With SevenNet-l3i5 (machine-learned potential), we obtain for W3Ta2C2N3 (space group No. 6) an E_form of -0.46 eV atom⁻¹. With TPSS, we obtain for Pd2TaHfSi4 (space group No. 6) (biaxially strained by +1% in the (100) plane) an electronic density of states near the Fermi level (within about 0.2 eV) of 0.306 states/eV per atom. Calculations on Hf2Ta3C5 (space group C2/m) (-1% uniaxial strain along [010]) with PBE yield a volume per atom of 11.6 Å³ per atom. Calculations on a 2D slab of TiHfS2Se2 with HSE06 (remark: doubtful: the step to a band edge, which was taken from another method's bands, may not hold here) yield a calculated lowest direct bandgap of 0.638 eV. Calculations on a 2D slab of molybdenum(IV) sulfide (MoS2) with PBE yield a WF of 5.78 eV. With SevenNet-0 (machine-learned potential), we obtain for HfZrGe2O8 (space group I-4) a volume per atom of 10.7 Å³ per atom. Calculations on MnSO4 (space group Cmcm) (+0.75% biaxial strain in the (100) plane) with PBE yield a unit cell dimension a of 5.301 Å, a cell length b of 8.238 Å, a lattice parameter c of 6.975 Å, a density ρ of 3.293 g/cm^3, a mean nearest-neighbor separation of 1.590 Å and a shortest S–neighbor distance in the first coordination shell of 1.474 Å. When MnSO4 (Cmcm) is measured, a = 5.267, b = 8.046, c = 6.848 Å (diffraction, on the paper's own axes). When unstrained MnSO4 (α, Cmcm) is measured, the density is 3.46 g/cm³ (X-ray density, from lattice constants). Calculations on ZrSi5C4Ge2 (space group Pmm2) with PET-OMat-S (machine-learned potential) yield a lowest ω_opt(Γ) (< 0 if imaginary) of 36.11 cm⁻¹.